1. KNaAs2H4 in No. 140: DFT-r2SCAN ε_∞ (r2SCAN) 3.80
2. Li2TaSbO6 in No. 13: DFT-r2SCAN ε_∞ (r2SCAN) 3.83
3. Mg2TiO4 in No. 74: DFT-r2SCAN ε_∞ (r2SCAN) 3.56
4. K3TlF4 in No. 139: DFT-r2SCAN ε_∞ (r2SCAN) 2.44
5. LuScAl2O6 in No. 164: DFT-r2SCAN ε_∞ (r2SCAN) 3.70
6. LiZnAs in No. 186: DFT-r2SCAN ε_∞ (r2SCAN) 11.61
7. PbBeGeO4 in No. 146: DFT-r2SCAN ε_∞ (r2SCAN) 3.68
8. NaCaAs in No. 62: DFT-r2SCAN ε_∞ (r2SCAN) 6.51
9. beta-Ga2O3: DFT-r2SCAN ε_∞ (r2SCAN) 3.77; vs lab value: electronic permittivity = 3.61
10. ilmenite-type ZnGeO3: DFT-r2SCAN ε_∞ (r2SCAN) 4.00
11. Cu3NbSe2S2 in No. 35: DFT-r2SCAN ε_∞ (r2SCAN) 6.77
12. AgIF4 in No. 140: DFT-r2SCAN ε_∞ (r2SCAN) 3.17
13. MgMoTeO6 in No. 18: DFT-r2SCAN ε_∞ (r2SCAN) 4.23
14. BiAsO4 in I41/a: DFT-r2SCAN ε_∞ (r2SCAN) 4.98
15. LiTlO in No. 166: DFT-r2SCAN ε_∞ (r2SCAN) 6.66
16. Ga4SbAs2P in No. 121: DFT-r2SCAN ε_∞ (r2SCAN) 12.17
17. α-UO3 in No. 164: DFT-r2SCAN ε_∞ (r2SCAN) 8.96
18. BaScO2(OH) in No. 6: DFT-r2SCAN ε_∞ (r2SCAN) 4.05
19. LaTiSbO6 in No. 149: DFT-r2SCAN ε_∞ (r2SCAN) 4.24
20. AlAs: DFT-r2SCAN ε_∞ (r2SCAN) 8.21; vs lab value: electronic permittivity = 8.16
21. Na3AgCl4 in No. 221: DFT-r2SCAN ε_∞ (r2SCAN) 2.93
22. LiAg3O2 in No. 72: DFT-r2SCAN ε_∞ (r2SCAN) 6.87
23. K2BrCl5 in R-3m: DFT-r2SCAN ε_∞ (r2SCAN) 3.33
24. ZnGaSnP3 in No. 8: DFT-r2SCAN ε_∞ (r2SCAN) 10.16